Calculated properties

1. CuAuLi4Sb2 (R3m): optB88-vdW (remark: doubtful: the gap is so narrow that the bands may be crossed or inverted) calculated minimum direct band gap 0.031 eV
2. SnGe4Se2Te3 (010) surface (Cm), t_film = 4.1 Å: HSE06@PBE (remark: doubtful) calculated minimum direct band gap 1.031 eV
3. GaAlAsSb (P3m1), (11-20) surface, 6.3 Å film: PBEsol calculated minimum direct band gap 0.862 eV
4. ordered Ga0.5Al0.5Sb (11-20) surface (P3m1), t_film = 6.6 Å: r2SCAN+rVV10 calculated minimum direct band gap 1.105 eV
5. Sn2GeSi (R3m), (11-20) surface, 4.2 Å film, hydrogen-capped: PBEsol calculated minimum direct band gap 1.788 eV
6. hexagonal TiZnO3 (0001) surface, t_film = 9.2 Å: PBEsol calculated minimum direct band gap 3.258 eV [experimental value: bulk TiZnO3 (R-3): band gap 3.1 eV]
7. AgSrSeF (100) surface (P4/nmm), t_film = 4.2 Å: HSE06@PBE calculated minimum direct band gap 1.950 eV
8. SnGe2N4 (010) surface (P2_1/m), t_film = 4.8 Å: PBE0@PBE calculated minimum direct band gap 1.409 eV
9. ordered Mg0.5Zn0.5O (10-10) surface (R-3m), t_film = 3.5 Å: HSE06@PBE calculated minimum direct band gap 2.970 eV [experimental value: Mg0.5Zn0.5O (alloy, P63mc): band gap 4.5 eV (film)]
10. Al4YN5 (100) surface (C2/m), t_film = 17.4 Å: r2SCAN calculated minimum direct band gap 0.942 eV
11. Sc3In2N5, (100) film, about 9 Å thick ({211} on the underlying cubic axes), with Al for the outermost Sc: PBEsol calculated minimum direct band gap 0.215 eV
12. SiC (R-3m): PBE calculated minimum direct band gap 1.831 eV [experimental value: SiC (3C, F-43m): smallest direct gap 5.8 eV (X5v-X1c critical point transition, assigned with band calculation, reflectivity)]
13. In5NP3As (Imm2): r2SCAN calculated minimum direct band gap 0.200 eV
14. Ti2N2O (010) surface (Cc), t_film = 7.7 Å: LDA calculated minimum direct band gap 1.687 eV
15. Sc2BiN3 (010) surface (Immm), t_film = 9.6 Å: HSE06 calculated minimum direct band gap 2.619 eV
16. BN (F-43m), (110) surface, 6.4 Å film: HSE06@PBE calculated minimum direct band gap 4.082 eV [experimental value: BN (hexagonal (layered), P63/mmc): smallest direct gap 6.42 eV (film, 300 K, photocurrent excitation spectroscopy)]